Q: What does HSE06 give for LaGa6Si (space group P4/mmm) (on the lattice of LaGa6Al)?
A: The theoretical energy gap is 0.00 eV.

Task: estimate the PBE0 result for Ba4Zn2SbAsBi2 (space group Cm, No. 8) (cell parameters taken from Sr4Zn2SbAsBi2).
Answer: theoretical energy gap 1.04 eV

Task: estimate the HSE06 result for BaSrAg2P2 (space group P-3m1, No. 164) (biaxial ε∥ = -2.4%, (0001) plane).
Answer: theoretical energy gap 0.39 eV

Task: estimate the r²SCAN+D3(BJ) result for LaZr3 (space group Pmm2, No. 25).
Answer: theoretical energy gap 0.00 eV

Q: What does TASK give for B5P3Sb2 (space group R3m, No. 160) (biaxial ε∥ = +3%, (0001) plane)?
A: The theoretical energy gap is 0.54 eV.

Task: estimate the HSE06 result for Ba2MgF6 (space group I4/mmm, No. 139) (biaxial ε∥ = +1.5%, (001) plane).
Answer: theoretical energy gap 9.07 eV

Task: estimate the rev-vdW-DF2 result for Cs2LiSb (space group F-43m).
Answer: theoretical energy gap 0.90 eV

Q: What does rSCAN give for SnSi2 (space group Imma, No. 74)?
A: The theoretical energy gap is 0.00 eV.

Q: What does AM05 give for RuRh3Ga4 (space group P4/mmm, No. 123)?
A: The theoretical energy gap is 0.00 eV.

Q: What does HSE12 give for BaSrGe (space group F-43m, No. 216) (cell parameters taken from BaSrSi)?
A: The theoretical energy gap is 0.71 eV.

Task: estimate the r2SCAN result for SrCr2C2 (space group I4/mmm, No. 139) (biaxial ε∥ = +1%, (001) plane).
Answer: theoretical energy gap 0.00 eV

Q: What does DD-RSH-CAM give for Sc2SiO5 (space group Cmc21)?
A: The theoretical energy gap is 7.86 eV.

Q: What does GW (G₀W₀@r²SCAN) give for Mg4TeSe3 (space group Pm-3m)?
A: The theoretical energy gap is 2.60 eV.

Q: What does HSE06 give for Li4CuNBrCl (space group Imm2, No. 44)?
A: The theoretical energy gap is 2.51 eV.

Task: estimate the r2SCAN result for PbTiS3 (space group P4mm, No. 99).
Answer: theoretical energy gap 0.45 eV

Task: estimate the HSE06+D3 result for ε-InSe (strained +3.38% in shear between [1-100] and [0001]).
Answer: theoretical energy gap 1.22 eV
In the lab, unstrained InSe (P-6m2) shows a band gap of 1.31 eV (4 K, near-band-edge photoluminescence peak).

Q: What does optB88-vdW give for TaNb3CN (space group Cm, No. 8)?
A: The theoretical energy gap is 0.00 eV.

Task: estimate the SCAN result for MgZnO2 (space group Cmmm) (+1% biaxial strain in the (001) plane).
Answer: theoretical energy gap 2.46 eV
In experiments on MgZnO2 (alloy, P63mc), the band gap is 4.5 eV (film).

Task: estimate the GW (G₀W₀@HSE06) result for WSSe (space group P-3m1).
Answer: theoretical energy gap 1.42 eV
In the lab, WSSe (P3m1) shows an optical gap of 1.89 eV (film, 1 layer, 4 K, reflectance contrast and photoluminescence).

Task: estimate the PBEsol+DMFT result for Ti3AlC2 (space group P6_3/mmc, No. 194).
Answer: theoretical energy gap 0.00 eV
When it is measured, the band gap is 0 eV (MAX phase, a metal, no gap).

Task: estimate the HSEsol result for SiSn (space group Cm) (at 3 GPa) (remark: doubtful).
Answer: theoretical energy gap 0.23 eV

Q: What does HSEsol give for LaAlPb (space group I4_1md, No. 109) (cell parameters taken from LaAlGe)?
A: The theoretical energy gap is 0.00 eV.

Task: estimate the r2SCAN result for RbBaBi (space group P6_3/mmc, No. 194).
Answer: theoretical energy gap 0.49 eV

Q: What does PBE0 give for PdSe2 (space group P2_1/c, No. 14) (biaxial ε∥ = -2%, (001) plane)?
A: The theoretical energy gap is 1.39 eV.
Experiment gives unstrained PdSe2 (Pbca) a band gap of 0.4 eV (thermal gap).

Task: estimate the LDA result for VNiAs (space group P-62m, No. 189).
Answer: theoretical energy gap 0.00 eV

Task: estimate the vdW-DF2 result for Ir4NiSi2 (space group R-3m, No. 166) (biaxial ε∥ = +4.5%, (0001) plane).
Answer: theoretical energy gap 0.00 eV

Task: estimate the PBEsol result for Zr2TeS (space group Pmc2_1, No. 26).
Answer: theoretical energy gap 0.00 eV

Q: What does DD-r²SCANH give for rock-salt MgSe (space group Fm-3m, No. 225) (+3.6% axial strain in the [001] direction)?
A: The theoretical energy gap is 3.15 eV.
In the lab, unstrained MgSe (zinc blende, F-43m) shows a band gap of 4.05 eV (300 K).

Q: What does AM05 give for NiAl4 (space group R-3m, No. 166) (cell parameters taken from AgAl4)?
A: The theoretical energy gap is 0.00 eV.

Q: What does HSE06 give for BaIr2O6 (space group P-31m, No. 162)?
A: The theoretical energy gap is 0.00 eV.

Task: estimate the Hartree-Fock result for chalcopyrite AgAlTe2.
Answer: theoretical energy gap 7.97 eV
In the lab, it shows a band gap of 2.3 eV.

Q: What does HSEsol give for MgZn2SSe2 (space group Cm)?
A: The theoretical energy gap is 2.82 eV.